formula & symmetry & experiment & functional & rigidity modulus [GPa] & E-modulus [GPa] & Poisson's ratio (μ) & D_calc [g/cm³] & bulk modulus (K) [GPa] & universal anisotropic index \\
\hline
barium chromate(VI) & P2₁/c, #14 & BaCrO4 (Pnma): bulk modulus 53.3 GPa (powder, synchrotron X-ray diffraction in a diamond-anvil cell with helium); BaCrO4 (orthorhombic, barite type, Pnma): density 4.498 g/cm³ & DFT-r2SCAN & 22.8 & 59.9 & 0.31 & 4.32 & 52.4 & 1.3 \\
Sc₃MgNi₈ & R3m, #160 & - & DFT-r2SCAN & 66.5 & 174 & 0.31 & 6.59 & 153 & 0.36 \\
FePd6Te & P4/mmm & - & DFT-r2SCAN & 40.1 & 111 & 0.38 & 11 & 159 & 0.72 \\
Mg₂Pd₅As₂ & P4/mmm, #123 & - & DFT-r2SCAN & 12.3 & 35.6 & 0.45 & 8.11 & 102 & 5.9 \\
Y₂NiAl₄Si₂ & I4/mmm, #139 & - & DFT-r2SCAN & 71.9 & 174 & 0.21 & 4.13 & 101 & 0.04 \\
GaZrSe & P4/nmm, #129 & - & DFT-r2SCAN & 47.2 & 123 & 0.31 & 6.85 & 105 & 3.5 \\
AgNiRuF₆ & P-31c, #163 & - & r2SCAN+U & 16.2 & 44.5 & 0.37 & 4.99 & 52.4 & 0.68 \\
Hf₂ZrN₄ & Cmcm, #63 & - & DFT-r2SCAN & 139 & 351 & 0.26 & 9.99 & 243 & 0.81 \\
Th2Tl & I4/mcm & - & DFT-r2SCAN & 28.2 & 74.6 & 0.32 & 11.8 & 70.4 & 0.25 \\
Y3AlSe2 & Immm & - & r2SCAN+rVV10 & 44.7 & 111 & 0.24 & 5.03 & 71.1 & 1.3 \\
BaYS₂ & R-3m, #166 & - & r2SCAN+rVV10 & 42.7 & 107 & 0.25 & 4.71 & 70.3 & 1.3 \\
Ni8N & Fm-3m & - & DFT-r2SCAN & 68.4 & 186 & 0.36 & 8.80 & 220 & 0.16 \\
SrLaAgSe₃ & P2₁/m, #11 & - & r2SCAN+rVV10 & 18.1 & 46.4 & 0.28 & 5.74 & 27.7 & 2.9 \\
BaNiPdZn & R3m, #160 & - & DFT-r2SCAN & 23.8 & 62.9 & 0.32 & 6.85 & 56.9 & 2.2 \\
Y₂Ni₂Ag & P4/mbm, #127 & - & DFT-r2SCAN & 31.2 & 83.6 & 0.34 & 6.96 & 86.4 & 0.23 \\
BaGaSi & P6₃/mmc, #194 & - & DFT-r2SCAN & 43.5 & 103 & 0.18 & 4.87 & 53.5 & 0.09 \\
ZrFe4Pt & F-43m & - & DFT-r2SCAN & 82.3 & 213 & 0.29 & 10.2 & 172 & 0.09 \\
K4P2Se6·4H2O & Cmce & - & DFT-r2SCAN & 7.9 & 21.0 & 0.32 & 2.85 & 19.6 & 1.4 \\
MgHg2Te3 & Cc & - & r2SCAN+rVV10 & 13.1 & 35.4 & 0.36 & 6.53 & 41.3 & 1.1 \\
HfTiCuAu & P4mm & - & DFT-r2SCAN & 65.9 & 172 & 0.31 & 12.1 & 147 & 0.59 \\
SrCuInP₂ & C2/m, #12 & - & DFT-r2SCAN & 18.0 & 47.8 & 0.32 & 4.50 & 41.4 & 3.2 \\
strontium iron arsenide & I4/mmm, #139 & density 6.098 g/cm³ (ThCr2Si2 type, single crystal, 250 K, single-crystal x-ray diffraction), bulk modulus 63.63 GPa (powder, 295 K, synchrotron X-ray diffraction in helium) & DFT-r2SCAN & 32.7 & 83.3 & 0.27 & 5.80 & 60.6 & 0.42 \\
TaMo₄ & I4/mmm, #139 & - & DFT-r2SCAN & 122 & 316 & 0.30 & 11.7 & 261 & 0.23 \\
indium(II) iodide & Pnna, #52 & density 4.71 g/cm³ (298 K) & r2SCAN+rVV10 & 6.0 & 15.7 & 0.31 & 4.83 & 13.8 & 0.31 \\